Calculated properties

| Crystal | Symmetry | System | lab value | Theory | Remark | Top optical phonon [cm-1] |
|---|---|---|---|---|---|---|
| hcp yttrium | P63/mmc | - | - | PET-OMat-S (machine-learned potential) | without LO-TO splitting | 141 |
| AlPSe4 | I-4 | - | - | vdW-DF-C09 | without LO-TO splitting | 409 |
| ZnTe (zinc telluride) | - | +1.6% (001) biaxial strain, out-of-plane dimension fixed | unstrained ZnTe (zinc blende, F-43m): highest zone-centre phonon 177 cm⁻¹ (single crystal, 300 K, off-resonance Raman) | PBE+D3(BJ) | without LO-TO splitting | 191 |
| γ-titanium aluminide | - | (001)-plane biaxial strain: -3% | - | PET-OMAD-S (machine-learned potential) | without LO-TO splitting | 301 |
| tetragonal ordered Zn0.5Cd0.5Te | P-4m2 | - | - | GGA-PBEsol | without LO-TO splitting | 173 |
| tetragonal ScYAl2N4 | P4mm | - | - | GGA-PBEsol | without LO-TO splitting | 803 |
| tetragonal CsBr2F | P4/mmm | - | - | GGA-PBEsol | without LO-TO splitting | 275 |
| AlSb (aluminum antimonide) | - | at 6 gigapascals | AlSb (F-43m) at ambient pressure: highest zone-centre phonon 319 cm⁻¹ (infrared reststrahlen reflectivity) | DFT-LDA | without LO-TO splitting | 349 |
| FeSi-type PtAl | - | at 7.5 gigapascals | - | GGA-PBEsol | without LO-TO splitting | 370 |
| tetragonal VNbC | I-4m2 | - | - | GGA-PBEsol | without LO-TO splitting | 778 |
| cubic TiCl2 (titanium dichloride) | Fm-3m | - | - | CHGNet 0.3.0 (machine-learned potential) | without LO-TO splitting | 228 |
| cubic Cu3OI | Pm-3m | - | - | GGA-PBEsol | without LO-TO splitting | 313 |
| tetragonal WTaAl2 | P4/mmm | at the lattice parameters of TiTaAl2 | - | DFT-LDA | without LO-TO splitting | 328 |
| hexagonal ordered Sc0.75Al0.25N | P-6m2 | - | - | GGA-PBEsol | without LO-TO splitting | 740 |
| zinc-blende GaSb | F-43m | - | highest zone-centre phonon 225.6 cm⁻¹ (zinc blende, Raman scattering) | GGA-PBEsol | without LO-TO splitting | 220 |
| α-Ta2C | P-3m1 | at 3 GPa | - | DFT-LDA | without LO-TO splitting | 685 |
| CrB-type tantalum monoboride | - | - | - | r2SCAN meta-GGA | without LO-TO splitting | 602 |
| L12 LuPt3 | Pm-3m | - | - | GGA-PBEsol | without LO-TO splitting | 171 |
| Ga3AlAs4 | P-4m2 | - | - | GGA-PBEsol | without LO-TO splitting | 376 |
| cubic KI (potassium iodide) | Fm-3m | at 1 gigapascals | KI (Fm-3m): highest zone-centre phonon 101 cm⁻¹ (film, far-infrared transmission) | GGA-PBEsol | without LO-TO splitting | 116 |
| B3 beryllium telluride | - | - | BeTe (F-43m): highest zone-centre phonon 461 cm⁻¹ (film, Raman scattering) | GGA-PBEsol | without LO-TO splitting | 472 |
| L12 ZnPt3 | Pm-3m | - | - | PET-OMAD-S (machine-learned potential) | without LO-TO splitting | 192 |
| L12 ZrIr3 | Pm-3m | - | - | GGA-PBEsol | without LO-TO splitting | 213 |
| TiW2CN2 | P-6m2 | - | - | SevenNet-0 (machine-learned potential) | without LO-TO splitting | 723 |